According to r²SCAN, magnesium on the zinc site (next to 12 Zn) in Zn7Pd in Fm-3m, no. 225 (1/28 substitution) has a density of states N(E) averaged over approximately EF ± 0.4 eV of 0.239 states/eV per atom.
At the HSE level, PdIrCa3Sr2 in P-1, no. 2 shows a density of states N(E) averaged over approximately EF ± 0.4 eV of 0.396 states/eV per atom.
At the TM level, Ca2Ru2O7 in Fd-3m shows a density of states N(E) averaged over approximately EF ± 0.4 eV of 0.674 states/eV per atom.
At the HSE level, neutral antisite tungsten on the molybdenum sublattice (next to 8 W) in Mo5W2 in I4/mmm, no. 139 (35 atoms/cell) shows a density of states N(E) averaged over approximately EF ± 0.4 eV of 0.427 states/eV per atom.
At the GGA-PBEsol level, neutral antisite silver on the gallium sublattice (next to 6 Ag and 6 Ga) in Ga5ZnAg6 in C2/m, no. 12 (36 atoms/cell) shows a density of states N(E) averaged over approximately EF ± 0.4 eV of 0.327 states/eV per atom.
At the HISS level, GaScCa in P4/nmm, no. 129 (remark: doubtful: the average over energy may be far from the value at the Fermi level itself, and can even change the other way) shows a density of states N(E) averaged over approximately EF ± 0.4 eV of 0.327 states/eV per atom.
According to mBEEF, the neutral platinum vacancy (next to 3 S and 3 Se) in Pt2TaSSe5 in P3m1, no. 156 (36 atoms/cell) has a density of states N(E) averaged over approximately EF ± 0.4 eV of 0.446 states/eV per atom.
Experimentally, USbTe (P4/nmm) has an ordered moment of 1.93 μB (tetragonal P4/nmm, single crystal, for U, magnetization). At the r²SCAN level, USbTe in P4/nmm shows a density of states N(E) averaged over approximately EF ± 0.4 eV of 0.897 states/eV per atom, a spin polarisation in the vicinity of the Fermi level of 76.42 % and a largest atomic spin magnetic moment of 2.485 Bohr magnetons.
At the HSE level, a neutral N interstitial in Ta2CN in P-6m2 (32-atom cell) shows a density of states N(E) averaged over approximately EF ± 0.4 eV of 0.237 states/eV per atom.
According to HSE, the neutral yttrium vacancy in GaRuY in P-6m2, no. 187 (36 atoms/cell) has a density of states N(E) averaged over approximately EF ± 0.4 eV of 0.482 states/eV per atom.
According to GGA-PBEsol, lead on the bismuth site in BiAuPdPt in F-43m, no. 216 (1/8 substitution) (remark: doubtful) has a density of states N(E) averaged over approximately EF ± 0.4 eV of 0.410 states/eV per atom.
At the TASK level, La3PSe2 in Immm shows a density of states N(E) averaged over approximately EF ± 0.4 eV of 0.415 states/eV per atom.